Compound	Space group	System	Method	Remark	Result	lab value
Fe4Ni	C2/m	+1.5% biaxial strain in the (100) plane	DFT-PBE	-	lattice parameter along the a axis 8.503 Å; lattice parameter b 2.509 Å; unit cell dimension c 6.354 Å; theoretical density 7.958 g cm⁻³; mean NN distance 2.498 Å; distance from iron to the closest atom in its first coordination shell 2.491 Å	-
hafnium oxide (HfO2)	P4_2/nmc	+1.5% biaxial strain parallel to (001)	PET-MAD-S 1.6 (machine-learned potential)	-	strain energy 9.268 meV atom⁻¹; mean biaxial stress (tension positive) 8.739 GPa	-
Ta3WSi8	Immm	-	MACE-MPA-0 (machine-learned potential)	-	formation energy per atom -0.39 eV atom⁻¹	-
tin lead silicide (SnPbSi6)	P-42m	-	DFT-PBE	-	formation energy per atom 0.22 eV atom⁻¹	-
Ta4C3N	Fmm2	-	WC	-	N(E_F) 0.618 states/eV per atom	-
InTe	R3m	at 1.5 GPa	HSE06@PBE	doubtful: the step to a band edge, which was taken from another method's bands, may not hold here	calculated band gap 0.54 eV	InTe (I4/mcm) at ambient pressure: band gap = 0.22 eV (polycrystal, optical absorption)
magnesium zinc gallium nitride (Mg3Zn3Ga4N8)	C2	-	PBE0	-	calculated band gap 3.05 eV	-
rock-salt InAs	Fm-3m	-	DFT-PBEsol	-	electronic density of states near the Fermi level (within about 0.2 eV) 0.565 states/eV per atom; mean Fermi speed 8.434 10⁵ m/s; E − E(P4/mmm) -206.6 meV atom⁻¹	-
HgZnS2	P3m1	-3% uniaxial strain along [11-20]	PBE+D3	-	calculated band gap 0.37 eV	-
YCu	Pm-3m	-	DFT-PBEsol	-	electronic density of states near the Fermi level (within about 0.2 eV) 0.597 states/eV per atom; mean Fermi speed 5.725 10⁵ m/s	-
LiMoPO5	Pnma	(100) biaxial strain, ε_∥ = +1%, ε_⊥ = 0	DFT (LDA)	-	mean NN distance 1.687 Å; distance from molybdenum to the closest atom in its first coordination shell 1.887 Å; largest Mo–ligand distance in the first coordination shell 2.109 Å	-
MgScAlO4	R3m	at 4 GPa	DFT-PBEsol	-	mean atomic volume 10.5 Å³ per atom	-
W	-	-	PET-OMat-S (machine-learned potential)	-	Hill-averaged shear modulus G_H 141.8 GPa; aggregate Young's modulus Y (VRH) 366.2 GPa; elastic tensor component C11 490.4 GPa; elastic tensor component C12 194.3 GPa; elastic tensor component C44 137.7 GPa; isotropic Poisson ratio (VRH) 0.292	shear modulus = 160 GPa (bcc, polycrystal), Young's modulus = 410 GPa (wire), C11 = 522.39 GPa (cubic, single crystal, 297 K), C12 = 198 GPa (cubic, single crystal, 293 K), C44 = 160.7 GPa (single crystal, 300 K, adiabatic), Poisson's ratio = 0.27 (298 K, typical handbook value, wrought metal)
AlInB2Sb4	P222	-	DFT-PBEsol	-	mean atomic volume 20.6 Å³ per atom	-
rhombohedral BaTiO3	-	-1.2% biaxial strain parallel to (0001)	PET-OMat-S+D3(BJ) (machine-learned potential)	without LO-TO splitting	top zone-centre optical mode 535 cm⁻¹	unstrained BaTiO3 (R3m): highest zone-centre phonon = 522 cm⁻¹ (single crystal, Raman scattering)
BaBrI	F-43m	at 2 GPa	DFT-r2SCAN	-	mean atomic volume 40.8 Å³ per atom	-